Simulation summary

According to PET-OMat-S (machine-learned potential), Fe4Co6MnNi5 (Fmmm, #69) has a formation energy of -0.01 eV/atom.
At the PET-OMat-S (machine-learned potential) level, YScIn2N4 (R3m, #160) shows a formation energy of -0.79 eV/atom.
At the DFT-PBEsol level, ordered TiGe0.5Si1.5 (C2, #5) shows a formation energy of -0.62 eV/atom.
At the DFT-PBEsol level, Y2InCu3O6 (C2/m, #12) shows a formation energy of -2.01 eV/atom.
At the DFT (LDA) level, WCSe (Pmn2_1, #31) (remark: doubtful: it includes the strain energy of another functional's geometry) shows a formation energy of 0.45 eV/atom.
At the DFT-PBEsol level, ScLa2FeO6 (R-3) (remark: not the ground state) shows a formation energy of -2.98 eV/atom.
At the DFT (r2SCAN) level, NbV5Ga2 (P-4m2, #115) (remark: doubtful: it includes the strain energy of another functional's geometry) shows a formation energy of -0.20 eV/atom.
At the DFT-PBEsol level, Li2Ag5 (C2/m, #12) shows a formation energy of -0.10 eV/atom.
According to DFT (r2SCAN), Ag5SbS4 (Cmc21) has a formation energy of -0.20 eV/atom.
According to SevenNet-l3i5 (machine-learned potential), ordered In0.5Al0.5Sb (P3m1, #156) has a formation energy of -0.13 eV/atom.
At the DFT-PBEsol level, GeCSi2O8 (P3, #143) (remark: doubtful: it includes the strain energy of another functional's geometry) shows a formation energy of -1.98 eV/atom.
According to DFT (LDA), Pt3NiSi4 (Cm, #8) (remark: doubtful: it includes the strain energy of another functional's geometry) has a formation energy of -0.69 eV/atom.
According to r2SCAN+rVV10, WMoS2Se2 (Pm) has a formation energy of -0.84 eV/atom.
At the DFT (r2SCAN) level, ordered Hf0.5Ti0.5O2 (C2/m, #12) (remark: doubtful: it includes the strain energy of another functional's geometry) shows a formation energy of -3.53 eV/atom. As measured, HfTiO4 (orthorhombic alpha-PbO2 type, disordered, Pbcn) has a formation enthalpy of -2034 kJ/mol (powder, 298 K, oxide-melt solution calorimetry with tabulated oxide enthalpies).
At the DFT-PBEsol level, Ga5BiAl2O12 (R3) shows a formation energy of -2.05 eV/atom.
At the AM05 level, ordered ZnSe0.25S0.75 (P-43m, #215) shows a formation energy of -0.69 eV/atom.
At the DFT-PBEsol level, Hf4Sc2FeSb2 (Amm2, #38) shows a formation energy of -0.47 eV/atom.
At the DFT-PBE level, ZrNi4As2 (P4_2/mnm, #136) (remark: doubtful: it includes the strain energy of another functional's geometry) shows a formation energy of -0.50 eV/atom.
At the DFT (LDA) level, ordered Ba0.5Sr0.5HfO3 (Cmmm, #65) (remark: doubtful: it includes the strain energy of another functional's geometry) shows a formation energy of -3.79 eV/atom.
At the DFT-PBE level, Ca4Si6BC (R3) shows a formation energy of -0.19 eV/atom.
At the PBE+D3(BJ) level, a sheet of CuSe (P4/nmm) (1 layer) shows a formation energy of 0.12 eV/atom.
At the PBE+D3(BJ) level, ordered In0.5Ga0.5S (R3m, #160) shows a formation energy of -0.65 eV/atom.
At the r2SCAN+rVV10 level, NbSe2 (R-3m, #166) (remark: doubtful: it includes the strain energy of another functional's geometry) shows a formation energy of -0.94 eV/atom.
At the PET-MAD-S 1.6 (machine-learned potential) level, ordered CsCd0.5Hg0.5F3 (Fm-3m, #225) shows a formation energy of -2.49 eV/atom.